Computed values

We ran hybrid DFT (HSE06) on CuScSe2 (R3m) and found that its theoretical minimum direct band gap is 2.21 eV and its theoretical band-gap energy (incl. SOC) is 1.20 eV.
We ran DFT (r2SCAN) on tetraindium triselenide (In4Se3) (Pnnm, no. 58) and found that its mean atomic volume is 28.6 Å³/atom.
We ran DFT (r2SCAN) on Ta2NbAu2 (001) (I4/mmm, no. 139) and found that its E_vac − E_F is 4.80 eV.
When Mg2HgTe3 (Cc) is calculated with Boltzmann equation in r²SCAN+rVV10, the ratio of largest to smallest principal lattice thermal conductivity at 300 K from the phonon Boltzmann equation at the r²SCAN level is 1.21, the lattice contribution to the thermal conductivity along the least conducting axis at 300 K, calculated by solving the BTE with the r²SCAN functional is 1.06 W/m-K, the average frequency-normalised phonon linewidth at 300 K (Boltzmann transport, r2SCAN) is 2.90 % and the average κ_lat (r2SCAN+vdW, 300 K) is 1.2 W/m-K.
When columbite magnesium metaniobate is calculated with fully quasi-harmonic phonons in HSE06 (with r²SCAN's k-mesh correction), the directionally averaged coefficient of linear thermal expansion at 300 K from HSE06 within the full quasiharmonic approximation is 7.0 10⁻⁶/K.
We ran r²SCAN+U on CuCd(AsO4)(OH) (Pnma, no. 62) and found that its mean atomic volume is 11.0 Å³/atom.
When CaBiTaO5 (P21/c, no. 14) is calculated with r²SCANh, the total magnetic moment per atom is 0.00 Bohr magnetons per atom.
We ran r²SCAN+U on Sr2CrO3Cl (P4/nmm, no. 129) and found that its total magnetic moment per atom is 0.00 Bohr magnetons per atom.
When NaI3O8 (P-4, no. 81) is calculated with Meep, on r²SCAN with the gap of HSE06, the wire-grid extinction ratio (ER) at λ = 193 nm is 46.4 dB and the pass-axis transmittance of the wire grid at 193 nm is 27 %.
When Sc8CN3 (R-3m) is calculated with DFT (r2SCAN), the ΔH_f is -1.22 eV per atom.
In experiments on K2PbO3 (P63/mcm), the volume is 15.87 Å³/atom (diffraction). We ran r²SCANh on potassium metaplumbate (K2PbO3) (Cmc21, no. 36) and found that its mean atomic volume is 18.4 Å³/atom.
We ran r²SCAN+U on LaCu7O12 (Im-3, no. 204) and found that its r2SCAN+U BTE 4ph share of heat-carrying phonon scattering at T = 300 K is 3.4 %.